First-principles data

crystal, symmetry, case, expt., method, remark, result
In2PdNi, "Pmmm, #47", ordered Pmmm structure, -, HSE12s, -, calculated band-gap energy 0.00 eV
Ag6CaSi2, "P4/mmm, #123", -, -, DFT-PBEsol, -, bulk elastic modulus 100 GPa
Hf2CrMn, Fm-3m, -3% uniaxial strain along [111], -, r2SCAN+SOC, -, density of states within about 0.2 eV of the Fermi energy 0.654 states/eV per atom; largest atomic spin magnetic moment 2.654 Bohr magnetons; maximum absolute m_orb over all atomic sites 0.086 Bohr magnetons
Pb4S2SeTe, "R3m, #160", "20% unlike-species pairs, R3m ordering", -, DFT-PBEsol, -, average volume per atom 28.1 Å^3/atom
Rh5Ni, P4/mmm, -, -, AM05, doubtful: it includes the strain energy of another functional's geometry, formation energy 0.02 eV/atom
magnesium aluminate, "R3m, #160", -1.2% axial strain in the [11-20] direction, unstrained MgAl2O4 (Fd-3m): volume = 9.87 Å³/atom (diffraction), HSEsol, -, average volume per atom 9.2 Å^3/atom
SnPb4S3Te2, "R3m, #160", -, -, rev-vdW-DF2, -, average volume per atom 29.1 Å^3/atom
Al5CoRh4, "P4/mmm, #123", -, -, SevenNet-0 (machine-learned potential), -, average volume per atom 13.2 Å^3/atom
Al2Na2As3, "P21/c, #14", "biaxially strained by +2.4% in the (010) plane, cell otherwise fixed", -, DFT-PBEsol, without LO-TO splitting, maximum zone-center phonon frequency (no LO-TO splitting) 362 1/cm
GaNiCr4C2, "P-6m2, #187", +1.5% axial strain in the [11-20] direction, -, DFT (LDA), -, density of states within about 0.2 eV of the Fermi energy 1.001 states/eV per atom; energy relative to the unstrained structure 2.043 meV per atom; axial stress under uniaxial loading (tensile positive) 4.458 GPa
Al2In6Sb3As5, "R3m, #160", -, -, PET-OMat-S (machine-learned potential), -, average volume per atom 30.6 Å^3/atom
Mg5Sr, "P6/mmm, #191", -, -, DFT-PBEsol, -, formation energy -0.05 eV/atom
SnMg3SeTe3, "R3m, #160", -, -, MACE-MPA-0 (machine-learned potential), -, minimum optical phonon frequency ω_min at the Γ point (imaginary modes negative) 43.28 1/cm
m-zirconia, -, -, band gap = 5.5 eV, DFT-HSE06, -, calculated band-gap energy 5.30 eV
Cu2Ni8Mn, "C2/m, #12", -, -, DFT-r2SCAN, -, D_calc 9.014 g/cc; mean distance to the closest neighbouring atom 2.464 Å; a-axis lattice constant 12.69 Å; length of lattice vector b 3.522 Å; c 5.564 Å; β (conventional cell) 105.2 °
InAu6Sr2, "Fm-3m, #225", -, -, DFT-PBEsol, doubtful, density of states within about 0.2 eV of the Fermi energy 0.252 states/eV per atom
V2W2SSe7, "P3m1, #156", -, -, r2SCAN+D3(BJ), -, net magnetic moment μ 0.16 Bohr magnetons per atom
Cs2H2SSe, "P-1, #2", external pressure of 1.5 GPa, -, r2SCAN+D4, -, hole effective mass (harmonic mean over directions) 0.848 m_e
Al6RuCu5, "Cmmm, #65", -, -, DFT-r2SCAN, -, elastic-constant Debye temperature TD 463.9 K
ordered Al0.625Ga0.375N, "C222, #21", -, -, DD-r2SCANH, -, calculated smallest valence-to-conduction band gap at the same k-point 4.298 eV
Sr2Y2O5, P4/mmm, -, -, MS2, -, strong-absorption onset (α = 10 μm⁻¹) 4.442 eV; R(589 nm) 11.88 %; refractive index at 589 nm 2.052; extinction coefficient κ (λ = 589 nm) 0.000; refractive index at 193 nm 2.077; extinction coefficient κ (λ = 193 nm) 1.145
VW5N6, "P3m1, #156", -, -, DFT-PBEsol, without LO-TO splitting, maximum zone-center phonon frequency (no LO-TO splitting) 747 1/cm
PbTl2MoWO8, R3m, -, -, DFT-r2SCAN, -, average volume per atom 17.7 Å^3/atom
SnLi2GeSe4, "I-42m, #121", -, -, DFT-PBEsol, doubtful, average electron effective mass 0.29 m_e